Calculated properties

We ran MACE-MPA-0 (machine-learned potential) on LiInS₂ [Pna2₁, No. 33] (+0.75% shear deformation between [100] and [010]) (remark: without LO-TO splitting) and found that its highest zone-center phonon is 371 cm-1. In the lab, LiInS2 (Pna21) shows a highest zone-centre phonon of 400 cm⁻¹ (at room temperature, by infrared reflectivity, on a single crystal). We ran SevenNet-l3i5 (machine-learned potential) on Ta₃NbIr₄ [I4/mmm, No. 139] (remark: without LO-TO splitting) and found that its highest zone-center phonon is 169 cm-1. When WMo₃Te₈ [Pmm2, No. 25] is calculated with rVV10 (remark: without LO-TO splitting), the highest zone-center phonon is 272 cm-1. We ran PW91 on Ga3PAs2 [Imm2] (remark: without LO-TO splitting) and found that its highest zone-center phonon is 347 cm-1. We ran MACE-MPA-0 (machine-learned potential) on Mg₄Zn₃O₇ [R3̄m, No. 166] (remark: without LO-TO splitting) and found that its highest zone-center phonon is 572 cm-1. We ran LDA on alpha-Mg₃Sb₂ (remark: without LO-TO splitting) and found that its highest zone-center phonon is 251 cm-1. When CoNiAl₂ [P4mm, No. 99] is calculated with MACE-MPA-0 (machine-learned potential) (remark: without LO-TO splitting), the highest zone-center phonon is 314 cm-1. When Ca₂SSe [P6̄m2, No. 187] is calculated with r²SCAN (remark: without LO-TO splitting), the highest zone-center phonon is 231 cm-1. We ran LDA on K₂TaNbO₆ [P4/mmm, No. 123] (+4.5% strain applied along the [100] axis) (remark: without LO-TO splitting) and found that its highest zone-center phonon is 866 cm-1. We ran PBE on GeCP₂H₅I₃ [Amm2, No. 38] (remark: without LO-TO splitting) and found that its highest zone-center phonon is 3114 cm-1. We ran PBE on SbTe₄ [P4/mcc, No. 124] (in the unit cell of NbTe₄) (remark: without LO-TO splitting) and found that its highest zone-center phonon is 148 cm-1. We ran MACE-MPA-0 (machine-learned potential) on Cr₃WSb₄ [P2/m, No. 10] (remark: doubtful: it relaxed to a cell whose proportions differ from the given one's by over 8%; without LO-TO splitting) and found that its highest zone-center phonon is 206 cm-1. When Sn₂CdS₃ [P3̄m1, No. 164] is calculated with PBE (remark: without LO-TO splitting), the highest zone-center phonon is 230 cm-1. We ran MACE-MPA-0 (machine-learned potential) on Co3S4 [Fd-3m] (+1.5% biaxial strain in the (001) plane) (remark: without LO-TO splitting) and found that its highest zone-center phonon is 358 cm-1. As measured, Co3S4 (cubic thiospinel, Fd-3m) has a highest zone-centre phonon of 389 cm⁻¹ (film, Raman spectroscopy). We ran GFN1-xTB (tight binding) on B₂NP [P6̄m2, No. 187] (remark: doubtful: it relaxed to a cell whose proportions differ from the given one's by over 8%; without LO-TO splitting) and found that its highest zone-center phonon is 1361 cm-1. When cubic PbTiO₃ [Pm3̄m, No. 221] (initial space group: Pm-3m) is calculated with PBE (remark: without LO-TO splitting), the highest zone-center phonon is 462 cm-1. In experiments on PbTiO3 (tetragonal perovskite, P4mm), the highest zone-centre phonon is 626.8 cm⁻¹ (ceramic, 300 K, unpolarised Raman).